First-principles data

Q: What does DD-r2SCANH give for C8H8BrNO2 (space group #4) ([100]–[010] shear strain: +2.25%)?
A: The calculated smallest direct gap is 5.109 eV.

Task: estimate the SevenNet-l3i5 (machine-learned potential) result for Hf2Co3Fe (space group R-3m).
Answer: bulk modulus 175 GPa

Q: What does HSE06 give for Pt3NiTe4 (space group #69) ((001) biaxial strain, ε = +1%)?
A: The density of states within about 0.2 eV of the Fermi level is 0.069 states/eV per atom.

Task: estimate the HSEsol result for AgGdO2 (space group #194).
Answer: net magnetic moment 1.8 μB per atom

Q: What does r2SCAN give for Sb (space group Im-3m) (at 4 GPa)?
A: The calculated band gap is 0.0 eV.
In experiments on Sb (amorphous) at ambient pressure, the band gap is 0.1 eV.

Task: estimate the SevenNet-l3i5 (machine-learned potential) result for MnCrTa2 (space group #225).
Answer: formation energy -0.1 eV per atom

Task: estimate the MACE-MPA-0 (machine-learned potential) result for AlCd2Cu5 (space group #139).
Answer: volume 14 Å³ per atom

Task: estimate the r2SCAN result for HgK4P2 (space group #166) ((11-20) biaxial strain, ε = -0.5%).
Answer: volume 36 Å³ per atom
As measured, unstrained HgK4P2 (R-3m) has a volume of 35.78 Å³/atom (diffraction).